HSE06 gives the (010) surface of BiAs3Se6 (P21/m) (7.7 Å film) a computed band gap of 1.16 eV. MS0 predicts that Zr₂FePtSbAs (No. 9) has a computed band gap of 1.20 eV. HSE06 gives Ag₂Cr₂TiSe₆ (No. 162) (remark: doubtful) a computed band gap of 0.61 eV. r2SCAN gives Dy₂CuGa (No. 123) (remark: not the ground state) a computed band gap of 0.00 eV. r2SCAN+D3(BJ)-ATM gives the (010) face of Al₂O₃ (No. 15) (film thickness 5.7 Å) a computed band gap of 4.05 eV. In experiments on bulk Al2O3 (phase not stated), the band gap is 8.85 eV (perpendicular orientation). HSEsol predicts that the (100) face of AgInS₂ (No. 33) (film thickness 10.5 Å) has a computed band gap of 1.81 eV. In the lab, bulk AgInS2 (Pna21) shows a band gap of 1.94 eV (powder, diffuse reflectance). r2SCAN predicts that the (100) face of Pd₈CuIn₂ (No. 12) (film thickness 20.0 Å) has a computed band gap of 0.00 eV. HSEsol gives SrPdAuAsSb (No. 129) a computed band gap of 0.00 eV. r2SCAN+SOC gives the (110) face of Sc₄RhPd₃ (No. 123) (film thickness 11.3 Å) a computed band gap of 0.00 eV. HSE06 predicts that TiNb₄Mo₅ (No. 123) has a computed band gap of 0.00 eV. r2SCAN+rVV10 gives KFeCl₄ (No. 14) a computed band gap of 2.20 eV. HSEsol predicts that TiP₂O₆F₂ (No. 147) has a computed band gap of 4.59 eV. WC predicts that a (101̄1)-cut slab of AuAg₄ (approx. thickness: 10 Å, orientation: {733} (parent cubic basis), substitution: Li for outermost Ag) has a computed band gap of 0.00 eV. HSE06 predicts that the (100) face of Fe₂Pt₃ (No. 43) (film thickness 6.9 Å) has a computed band gap of 0.00 eV. LDA predicts that the (11-20) surface of CsTlTe (P3m1) (9.9 Å film) has a computed band gap of 1.46 eV. PBEsol gives the (010) surface of Ir2Sn3 (C2/c) (9.0 Å film) a computed band gap of 0.00 eV.